First-principles data

orthorhombic Ca2SrBaSi2 in Pmn21 was studied in r2SCAN meta-GGA, where its min. optical phonon freq. at Γ (imag. as negative) equals 59.44 1/cm. Within DFT (PBEsol), tetragonal GaZn2Ca3 in P4/mmm (-1% (100) biaxial strain) is found to have a min. optical phonon freq. at Γ (imag. as negative) of 87.07 1/cm. Ti3AlCo4 in Im-3m was studied in PET-OMat-S (machine-learned potential), where its formation energy from the elements equals -0.48 eV atom⁻¹. Within DFT (PBEsol), rhombohedral GaHg2Ag in R3m (remark: without LO-TO splitting) is found to have an ω_max(Γ) of 152 1/cm. orthorhombic Pd2AuAgSr2Si4 in C222 was studied in r2SCAN meta-GGA (remark: without LO-TO splitting), where its ω_max(Γ) equals 351 1/cm. Within PET-OMAD-S (machine-learned potential), CdSnTe2 in R-3m is found to have an average volume per atom of 28.8 Å3/atom. Within DFT (PBEsol), monoclinic Ag2Na3F4Br in Cm is found to have a maximum zone-centre vibrational frequency of the computational cell of 326.9 1/cm. monoclinic Ca3Sr3GeO8 in C2/m was studied in r2SCAN meta-GGA, where its average distance between Ca and its 6 nearest neighbours equals 2.441 Å and its average distance between Sr and its 6 nearest neighbours equals 2.479 Å. Within DD-RSH-CAM, rhombohedral Ta2Ba3O8 in R-3m is found to have a calculated electronic band gap of 7.68 eV. As measured, GaCoMn2 (F-43m) has a band gap of 0 eV (metallic, no gap). Within HSE06 hybrid DFT, cubic GaCoMn2 in F-43m is found to have a calculated electronic band gap of 0.00 eV. Within DFT (PBEsol), tetragonal Al8CoFeCr2 in I4/mmm (remark: not the ground state) is found to have a formation energy from the elements of -0.22 eV atom⁻¹. Within DFT-LDA, tetragonal Cu5YAs in P4/mmm (remark: doubtful: it includes the strain energy of another functional's geometry) is found to have a formation energy from the elements of 0.20 eV atom⁻¹.